With optB88-vdW, we obtain for MgO6Sc2Zn2 (space group No. 160) (fixed MgZn2In2O6 cell) a calculated minimum vertical band gap of 2.317 eV.

Experiment gives NTi (Fm-3m) a bulk modulus of 270 GPa (polycrystal, 298 K). Calculations on NTi (space group No. 194) with DFT-r2SCAN yield a bulk modulus of 238 GPa.

With DFT-PBEsol, we obtain for NbO4Y (space group No. 141) (shear strain of +3% between the [100] and [001] directions) an E_strain of 1.226 meV atom⁻¹ and a shear stress τ of 0.905 GPa.

Measurements on CsBrF6 (R-3) find a volume of 17.48 Å³/atom (diffraction). With DFT-PBEsol, we obtain for CsBrF6 (space group R-3m) an atomic volume of 19.3 Å³/atom.